Computed values

Calculations on WNbS2Te2 (#156) with rev-vdW-DF2 yield a total DOS at the Fermi energy of 0.844 states/eV per atom.

Calculations on Rh2AuAg (#10) with MACE-MPA-0 (machine-learned potential) yield a mean atomic volume of 15.9 A^3/atom.

With r2SCAN, we obtain for Sr5Co2RuO10 (#139) a largest single-site spin moment (m_max) of 2.270 Bohr magnetons.

With PBEsol, we obtain for willemite-II Si3N4 ((001) in-plane biaxial strain of -2%) (remark: without LO-TO splitting) a highest Γ-point phonon frequency of 942 1/cm. Experimentally, unstrained Si3N4 (P63/m) has a highest zone-centre phonon of 1047 cm⁻¹ (Raman).

With PBEsol, we obtain for HfTiN2 (#187) ((11-20) in-plane biaxial strain of -1%) a (11-20) out-of-plane strain of 0.552 %.

With r2SCAN, we obtain for MgAl2HfO6 (#164) a calculated bandgap of 2.69 eV.

With PBEsol, we obtain for Ge2Bi2Te5 (#8) ((010) in-plane biaxial strain of +2%) a mean atomic volume of 32.5 A^3/atom.

With PBEsol, we obtain for InAlSb2 (#46) an energy relative to the ordered F-43m structure of -3.198 meV per atom.

Calculations on La2GaScO6 (#123) (pressure: 10 GPa) with PBE yield a mean atomic volume of 12.2 A^3/atom.

Calculations on MgCdSe2 (#186) with PET-MAD-S 1.6 (machine-learned potential) yield a mean atomic volume of 27.5 A^3/atom.

With PBEsol, we obtain for HfGeTi2O8 (#3) (remark: without LO-TO splitting) a highest Γ-point phonon frequency of 832 1/cm.

With MS2, we obtain for Cd2BeS2Se (#156) (remark: doubtful: it includes the strain energy of another functional's geometry) a ΔH_f of -0.65 eV per atom.

Calculations on TaMnFe (#38) (uniaxial strain ε = -1% along [100]) with PBEsol yield a mean atomic volume of 12.4 A^3/atom.

Calculations on MnNiF4 (#65) ((001) in-plane biaxial strain of -2%) with PBEsol yield a largest single-site spin moment (m_max) of 4.410 Bohr magnetons, a strain-induced change in total energy of 4.953 meV per atom and a ⟨σ_∥⟩ (tension positive) of -2.955 GPa.

With PET-OMat-S+D3(BJ) (machine-learned potential), we obtain for a 2D slab of SnS2 (in-plane strain: +0.75%, biaxial) a softest optical mode frequency at q = 0 (negative if unstable) of 190.5 1/cm.

With PET-OMAD-S (machine-learned potential), we obtain for LiPt2 (#227) a ΔH_f of -0.36 eV per atom.

With WC, we obtain for Ta2NbSi6 (#21) ((001) in-plane biaxial strain of -1.5%) (remark: doubtful: it includes the strain energy of another functional's geometry) a strain-induced change in total energy of 0.690 meV per atom.

Calculations on spinel CdAl2O4 (#227) with HSE06@PBE yield a calculated bandgap of 4.40 eV.

With PBEsol, we obtain for Ti2SiTe6 (#12) ((001) in-plane biaxial strain of -2%) a calculated bandgap of 0.00 eV.

With WC, we obtain for LuSc2N3 (#71) (+2.4% [001] uniaxial strain, lateral dimensions fixed) a strain-induced change in total energy of 8.492 meV per atom and a σ (uniaxial, tension positive) of 9.295 GPa.

With PBE, we obtain for a 2D slab of CrMoO6 (remark: doubtful) a CBM depth below vacuum of 6.92 eV.

With LDA, we obtain for Hf4TiN5 (I4/mmm) an average DOS within approximately ±0.2 eV of the Fermi level of 0.334 states/eV per atom.

Calculations on wurtzite CdTe (P63mc) (+1% uniaxial strain along [1-100]) with Stillinger-Weber (force field) yield a mean atomic volume of 34.6 A^3/atom. In the lab, unstrained CdTe (F-43m) shows a volume of 34.01 Å³/atom (diffraction).

Calculations on LiInSe2 (I4/mcm) with r2SCAN yield a calculated direct band gap of 1.894 eV. Measurements on LiInSe2 (Pna21) find a band gap of 2.86 eV.

Calculations on InGa3Al2N6 (#115) with r2SCAN yield a CBM effective mass of 0.21 m_0.

With PBEsol, we obtain for RbScTi2O6 (I-42m) a calculated bandgap of 1.95 eV.

Calculations on CuMnHf2F11 (#12) with PBE+U yield a total magnetic moment per atom of 0.33 Bohr magnetons per atom.

With PBEsol, we obtain for Ag11CuSn4 (#42) an average DOS within approximately ±0.4 eV of the Fermi level of 0.250 states/eV per atom.

Calculations on L12 Fe3Pt (Pm-3m) with PBE yield a total magnetic moment per atom of 2.13 Bohr magnetons per atom. In the lab, it shows a saturation moment per atom of 2.15 μB.

Calculations on CaAl2HfO6 (#44) (pressure: 4 GPa) with PBE yield a directional harmonic mean hole mass ⟨1/m_h*⟩⁻¹ of 1.176 m_0.

Calculations on TiN with PBEsol yield a θ_D^el of 949.6 K, a C11 of 557.9 GPa, a C12 of 227.9 GPa, a C13 of 122.1 GPa, a C33 of 650.9 GPa and a C44 of 172.4 GPa. In experiments on TiN (Fm-3m), the Debye temperature is 650 K, the C11 is 625 GPa (cubic), the C12 is 165 GPa (cubic) and the C44 is 163 GPa (cubic).

Calculations on Fe3Ni4 (#12) ((100) in-plane biaxial strain of -2%) with PBE yield a maximum distance from Fe to its first-shell neighbors of 2.594 Å and a (100) out-of-plane strain of 1.988 %.